PBE0 run on KIF4 in P4/mmm finished: formation energy = -1.93 eV per atom
GGA-PBE run on potassium oxide (K2O2) in Cmce finished: formation energy = -1.05 eV per atom [experiment: K2O2 (orthorhombic, Cmce): formation enthalpy -495.8 kJ/mol (298 K)]
r²SCAN run on BiPO4 in I-42m finished: formation energy = -2.06 eV per atom [experiment: BiPO4 (monoclinic, P21/c): formation enthalpy -1173 kJ/mol]
r2SCAN+rVV10 run on scandium uranium sulfide (Sc7U2S10) in Pm finished: formation energy = -2.10 eV per atom
r2SCAN+rVV10 run on Sr2Bi5O8Cl3 in P4mm finished: formation energy = -1.88 eV per atom
r²SCAN run on CsAgBr2 in Cmcm finished: formation energy = -1.26 eV per atom
GGA-PBE run on europium nickel silicide (EuNi2Si2) in I4/mmm finished: formation energy = -0.71 eV per atom
r²SCAN run on intermetallic Mn2Rh2Al in I4/mmm finished: formation energy = -0.69 eV per atom
GGA-PBE run on iron cobalt boride (FeCo2B) in Cmcm finished: formation energy = -0.21 eV per atom
GGA-PBE run on CeYCSe in R3m finished: formation energy = -1.10 eV per atom
r²SCAN run on intermetallic Ti2Sn3 in Cmce finished: formation energy = -0.30 eV per atom
GGA-PBEsol run on Heusler MgNi2In in Fm-3m finished: formation energy = -0.20 eV per atom
GGA-PBE run on LiFeF3 in P-1 finished: formation energy = -2.32 eV per atom
r²SCAN run on lutetium nickel oxide (LuNiO3) in Pnma finished: formation energy = -2.50 eV per atom
HSE run on scandium gallium phosphide (ScGa3P4) in P-43m finished: formation energy = -0.59 eV per atom
HSE run on sodium hafnium oxide (Na6HfO5) in I4mm finished: formation energy = -1.93 eV per atom
r2SCAN+rVV10 run on Tl4HgTe3 in Ibam finished: formation energy = -0.29 eV per atom
r²SCAN run on manganese gold fluoride (MnAuF6) in I4/mmm finished: formation energy = -1.95 eV per atom
r²SCAN run on lanthanum rhodium arsenide (LaRh4As3) in P4/mmm finished: formation energy = -0.81 eV per atom
r2SCAN+rVV10 run on lithium neodymium selenide (LiNdSe2) in P-3m1 finished: formation energy = -1.86 eV per atom
GGA-PBEsol run on pyrargyrite Ag3SbS3 in R3c finished: formation energy = -0.13 eV per atom [experiment: formation enthalpy -141 kJ/mol, or -0.209 eV per atom (at 298 K, by electromotive force measurements)]
r²SCAN run on CsSeO3 in P21/m finished: formation energy = -1.29 eV per atom
r²SCAN run on intermetallic V4Os2BeAl in Pm finished: formation energy = -0.36 eV per atom
GGA-PBE run on calcium lanthanum scandium oxide (CaLaScO4) in Cmc21 finished: formation energy = -3.27 eV per atom